Simulation summary

Crystal & Symmetry & Case & Theory & Calculated bandgap energy [eV] & measured \\
\hline
monoclinic Ag2CO3 & - & at 4 GPa & HSEsol & 1.85 & Ag2CO3 (monoclinic, P21/m) at ambient pressure: band gap 2.36 eV (powder, UV-vis diffuse reflectance) \\
Cd2In2O5 & R3m & - & HSE06 hybrid DFT & 1.60 & - \\
chalcopyrite-type ZnGeP2 & - & +3.6% biaxial strain in the (001) plane, other dimensions held & HSE06 hybrid DFT & 1.79 & unstrained ZnGeP2 (chalcopyrite, I-42d): band gap 2.2 eV (298 K) \\
TiSiC2 & P-4m2 & +2% uniaxial strain along [001], other dimensions held & HSE06 hybrid DFT & 0.98 & - \\
Lu2Ge2O7 & C2/m & - & SCAN+rVV10 & 4.29 & - \\
2H-AlN & - & +2.25% shear strain between [0001] and [1-100] & r²SCANh & 5.69 & unstrained AlN (hexagonal, P63mc): band gap 5.9 eV (293 K) \\
KGaSSe & R3m & - & HISS & 2.22 & - \\
HfZrS3Se & Pm & - & DSH & 1.74 & - \\